Calculated properties

HgAl2S4 (Fd-3m) by HSE06 → theoretical least direct gap 2.41 eV
HgSi2F6 (P21/c) by HSE06 → theoretical least direct gap 4.91 eV
rhombohedral FLiMo2S4 (R-3m) by r2SCAN → theoretical least direct gap 1.76 eV
orthorhombic CdHgK2P2 (Ibam) by HSE06 → theoretical least direct gap 0.81 eV
half-Heusler yttrium platinum antimonide by HSE06 → theoretical least direct gap 0.89 eV [expt.: band gap = 0.16 eV (high-temperature resistivity)]
monoclinic SSe2Zr (P21/m) by HSE06 → theoretical least direct gap 1.59 eV
rhombohedral silver sulphide (Ag2S) (R-3m) by HSE06 → theoretical least direct gap 2.07 eV [expt.: Ag2S (α, P21/c): band gap = 0.9 eV (bulk, approximate value)]
tetragonal H4K2O6Os (I4/mmm) by HSE06 → theoretical least direct gap 1.73 eV
tetragonal ClO3ScSr2 (P4/nmm) by HSE06 → theoretical least direct gap 5.79 eV
monoclinic CaF10Zr2 (C2/m) by PBE0 → theoretical least direct gap 9.77 eV, density 2.94 g/cm³
AlAsO3 (R-3) by HSE06 → theoretical least direct gap 5.70 eV
tetragonal AuBa2NbO6 (I4/m) by HSE06 → theoretical least direct gap 2.42 eV, density 7.48 g/cm³, energy above competing phases 87 meV/atom
tetragonal manganese(II) oxide (MnO) (I-4m2) by r²SCANh → theoretical least direct gap 1.59 eV, density 4.57 g/cm³ [expt.: MnO (manganosite, periclase group, Fm-3m): density = 5.365 g/cm³]
orthorhombic Fe2O5Sr2 (Cmmm) by HSE06 → theoretical least direct gap 3.58 eV, density 5.23 g/cm³ [expt.: Fe2O5Sr2 (Ima2): band gap = 2.0 eV (film, optical transmission edge)]
orthorhombic Li2Mg3Mn2N4 (Pmm2) by HSE06 → theoretical least direct gap 1.26 eV
orthorhombic BaLu2O5Zn (Pmmn) by HSE06 → theoretical least direct gap 4.56 eV
K5IO6 (Cm) by r2SCAN → theoretical least direct gap 2.58 eV
CaNi2O4 (I41/a) by r²SCAN+U → theoretical least direct gap 1.17 eV
Ca2FeTaO6 (Fm-3m) by r²SCAN+U → theoretical least direct gap 2.77 eV
tetragonal Ag2S4TiTl2 (I-42m) by HSE06 → theoretical least direct gap 2.86 eV
rhombohedral AuScSe2 (R-3m) by HSE06 → theoretical least direct gap 2.22 eV
orthorhombic F2Na2O2Pt (Pbam) by HSE06 → theoretical least direct gap 3.04 eV
hexagonal Mo3S8TlV (P-6m2) by HSE06 → theoretical least direct gap 1.81 eV
NaBiSI2 (Cmcm) by HSE06 → theoretical least direct gap 1.67 eV
monoclinic CdF6Th (C2/m) by HSE06 → theoretical least direct gap 7.54 eV
triclinic La2O12Rb3Ta3 (P1) by r2SCAN → theoretical least direct gap 4.03 eV
rhombohedral Li4N2Zn (R-3m) by HSE06 → theoretical least direct gap 3.12 eV, density 2.82 g/cm³
BaZn2P2 (P-3m1) by HSE06 → theoretical least direct gap 1.64 eV
Ba2MgCl6 (P-31m) by r²SCAN0 → theoretical least direct gap 7.06 eV, density 3.06 g/cm³, energy above competing phases 167 meV/atom
rhombohedral bismuth orthoborate (BiBO3) (R3m) by HSE06 → theoretical least direct gap 4.78 eV
tetragonal Ag3Cl7Na4 (I4/mmm) by HSE06 → theoretical least direct gap 4.51 eV
BiHgOBr2 (C2/m) by HSE06 → theoretical least direct gap 2.89 eV